[PBE] Li2ZnGe in F-43m: a = 6.167 Å [expt.: a = 6.14 Å]
[HSEsol] Cu2InMn in Fm-3m, cubic: a = 6.189 Å [expt.: a = 6.206 Å (L21, 298 K)]
[r2SCANh] BeI2 in I41/acd: a = 12.714 Å, unit-cell edge length c = 21.150 Å [expt.: a = 12.19, c = 21.325 Å (diffraction)]
[RPBE] CsIO3 (cesium iodate) in R3m, rhombohedral: a = 7.007 Å, unit-cell edge length c = 9.370 Å [expt.: a = 6.605, c = 8.087 Å (296 K, diffraction)]
[r2SCAN0] monoclinic double perovskite strontium yttrium niobate: a = 5.779 Å, lattice parameter b = 5.853 Å, unit-cell edge length c = 10.019 Å, crystallographic angle β = 125.03 degrees
[HSE06] L21 AlHfNi2: a = 6.054 Å [expt.: a = 6.081 Å (Cu2MnAl type)]
[revTPSS] Sc5Pb3 in P63/mcm: a = 8.487 Å, unit-cell edge length c = 6.122 Å [expt.: a = 8.467, c = 6.158 Å (diffraction)]
[SCAN] Bi2CdS4 in C2/m, monoclinic: a = 13.128 Å, lattice parameter b = 3.984 Å, unit-cell edge length c = 14.807 Å, crystallographic angle β = 115.98 degrees [expt.: a = 13.12, b = 3.986, c = 14.623 Å (single crystal, 296.2 K, single-crystal X-ray diffraction, on the paper's own axes)]
[r2SCAN+D4] KAg2SbS4 in I-42m: a = 6.857 Å, unit-cell edge length c = 8.441 Å [expt.: a = 6.886, c = 8.438 Å (diffraction)]
[OFR2] RhSn2 in I4/mcm, tetragonal: a = 6.401 Å, unit-cell edge length c = 5.691 Å [expt.: a = 6.4, c = 5.64 Å (C16, above 500 C form)]
[HSE06+D3] Mg4Nb2O9 in P-3c1: a = 5.108 Å, unit-cell edge length c = 13.850 Å [expt.: a = 5.171 Å (Nb2Mn4O9 type)]
[r2SCAN+U] FeSb2O4 in P42/mbc: a = 8.694 Å, unit-cell edge length c = 5.916 Å [expt.: a = 8.592, c = 5.905 Å (Pb3O4 type)]
[RPBE] Pd3Si in Pnma: a = 5.954 Å, lattice parameter b = 7.672 Å, unit-cell edge length c = 5.334 Å [expt.: a = 5.735, b = 7.555, c = 5.26 Å (diffraction, on the paper's own axes)]
[rev-vdW-DF2] La5Si3 in I4/mcm, tetragonal: a = 7.978 Å, unit-cell edge length c = 13.709 Å [expt.: a = 7.95 Å]
[r2SCAN+D3] CuSCN in Pbca: a = 6.519 Å, lattice parameter b = 10.953 Å, unit-cell edge length c = 7.069 Å [expt.: a = 6.662, b = 10.994, c = 7.224 Å (diffraction, on the paper's own axes)]
[r2SCAN0] AlPd2 in Pnma, orthorhombic: a = 5.437 Å, lattice parameter b = 4.015 Å, unit-cell edge length c = 7.773 Å
[r2SCAN+D3] delta-yttrium sulfide: a = 10.160 Å, lattice parameter b = 4.011 Å, unit-cell edge length c = 17.544 Å, crystallographic angle β = 98.64 degrees
[rVV10] CrB-type NbB in Cmcm: a = 3.320 Å, lattice parameter b = 8.806 Å, unit-cell edge length c = 3.180 Å [expt.: a = 3.297, b = 8.722, c = 3.165 Å (on the paper's own axes)]
[r2SCAN] TaCl5 in C2/m: a = 18.920 Å, lattice parameter b = 18.118 Å, unit-cell edge length c = 6.028 Å, crystallographic angle β = 90.60 degrees
[PBE] Pb3Bi(PO4)3 in Cc: a = 10.591 Å, lattice parameter b = 14.955 Å, unit-cell edge length c = 9.157 Å, crystallographic angle β = 125.28 degrees
[PBE0] Pb5(PO4)3Cl (lead chlorophosphate) in P63/m, hexagonal: a = 10.109 Å, unit-cell edge length c = 7.332 Å [expt.: a = 9.97, c = 7.33 Å (pyromorphite)]
[revPBE+D3] BaGd2CuO5 (Gd211) in Pnma, orthorhombic: a = 12.271 Å, lattice parameter b = 5.720 Å, unit-cell edge length c = 7.224 Å [expt.: a = 12.321, b = 5.724, c = 7.226 Å (diffraction, on the paper's own axes)]
[r2SCAN] Heusler MnRh2Sn: a = 6.257 Å [expt.: a = 6.242 Å (L2_1 Heusler, 293 K)]
[r2SCAN-L] Pt5Se4 in P21/c: a = 6.669 Å, lattice parameter b = 4.682 Å, unit-cell edge length c = 11.333 Å, crystallographic angle β = 101.52 degrees [expt.: a = 6.584, b = 4.602, c = 11.1 Å (single crystal, X-ray diffraction, on the paper's own axes)]
[RPBE] AuCl3 (gold(III) chloride) in P21/c, monoclinic (remark: it relaxed far from the starting structure): a = 7.765 Å, lattice parameter b = 12.922 Å, unit-cell edge length c = 8.067 Å, crystallographic angle β = 117.90 degrees [expt.: a = 6.57, b = 11.04, c = 6.44 Å (X-ray cell quoted from Acta Cryst. 11, on the paper's own axes)]
[PBE] Ba3P4S16Tb2 in Pbcn, orthorhombic: a = 19.420 Å, lattice parameter b = 10.441 Å, unit-cell edge length c = 12.808 Å [expt.: a = 19.113, b = 10.261, c = 12.616 Å (293 K, diffraction, on the paper's own axes)]
[B3LYP] MnO4Pb2 in P-421c, tetragonal: a = 13.170 Å, unit-cell edge length c = 5.192 Å [expt.: a = 12.773, c = 5.142 Å (diffraction)]
[AM05] Hg3S4Tl2 in C2/c, monoclinic: a = 11.831 Å, lattice parameter b = 6.659 Å, unit-cell edge length c = 13.374 Å, crystallographic angle β = 112.59 degrees
[BLYP] Laves phase CsBi2 in Fd-3m: a = 10.144 Å [expt.: a = 9.76 Å (C15 Cu2Mg type)]
[r2SCAN] ε-iron monosilicide: a = 4.399 Å [expt.: a = 4.476 Å (FeSi type (B20))]
[PBEsol] AgSbO3 in Fd-3m: a = 10.288 Å [expt.: a = 10.32 Å (pyrochlore type, X-ray powder diffraction)]
[RPBE] marcasite iron ditelluride: a = 5.301 Å, lattice parameter b = 6.307 Å, unit-cell edge length c = 3.928 Å [expt.: a = 5.26 Å (ε, oP6, on the paper's own axes)]